First-principles data

According to PET-OMat-S (machine-learned potential), CsCrSO₆ (P312) has a bulk modulus of 59 GPa. As measured, LiTaO3 (trigonal, R3c) has a bulk modulus of 126.36 GPa (298 K, Hill average of measured adiabatic single-crystal elastic constants). According to DFT (LDA), LiTaO₃ (Pm-3m) has a bulk modulus of 220 GPa. According to DFT (r2SCAN), InZrN₂ (P4/mmm) has a bulk modulus of 199 GPa. At the HISS level, NaIrS₂ (P-3m1) shows a bulk modulus of 85 GPa. According to DFT (r2SCAN), Fe₃Ni (P4/mmm) has a bulk modulus of 191 GPa. At the DFT (r2SCAN) level, La₂Ir₃CuGa₄ (P-4m2) shows a bulk modulus of 130 GPa. At the DFT-PBEsol level, Cs₃SF (Pm-3m) shows a bulk modulus of 21 GPa. At the hybrid DFT (HSE06) level, Ca₄SbSe₂Cl (I4/mmm) shows a bulk modulus of 42 GPa. At the PET-OMat-S (machine-learned potential) level, Ta₄CoAl₃ (Cm) shows a bulk modulus of 158 GPa. At the SevenNet-0 (machine-learned potential) level, TlGaF6 (R-3) shows a bulk modulus of 25 GPa. According to EAM (force field), Co₄Pd₄Pt₅ (I4/m) has a bulk modulus of 250 GPa. At the PET-OMat-S (machine-learned potential) level, Ni₂AuCuSn₄ (P-31m) shows a bulk modulus of 94 GPa. In experiments on Na3P (hexagonal Na3As-type, P63/mmc), the bulk modulus is 26.5 GPa (powder, 300 K, XRD pressure-volume data). According to hybrid DFT (HSE06), Na₃P (Pm-3m) has a bulk modulus of 14 GPa. At the DFT-PBEsol level, SrAg₄Zn (P-6m2) shows a bulk modulus of 76 GPa. According to SG4, Ba5Bi2OSe (P4/mmm) has a bulk modulus of 35 GPa. At the r2SCAN+D3(BJ) level, C₂₆H₈Br₂F₁₄N₂O₄ (P-1) shows a bulk modulus of 11 GPa. According to DFT-PBEsol, B₂Al₂NP₃ (P3m1) has a bulk modulus of 124 GPa. According to GFN1-xTB (tight binding), Pd₇Al (Fm-3m) has a bulk modulus of 141 GPa. At the MACE-MPA-0 (machine-learned potential) level, VRuCrPt (Pmmm) shows a bulk modulus of 204 GPa. According to hybrid DFT (HSE06), Pd₂NiSn (P4/nmm) has a bulk modulus of 170 GPa. According to PET-OMat-S (machine-learned potential), Sr₄AuCu₃ (Pmm2) has a bulk modulus of 30 GPa. At the DFT-PBEsol level, Mg₅ZnS₄Te₂ (P3m1) shows a bulk modulus of 50 GPa. According to DFT-PBEsol, AlTaNi2 (P4/mmm) has a bulk modulus of 200 GPa. At the SevenNet-0 (machine-learned potential) level, K₃NaAu₂Sb₂ (Pm) shows a bulk modulus of 15 GPa.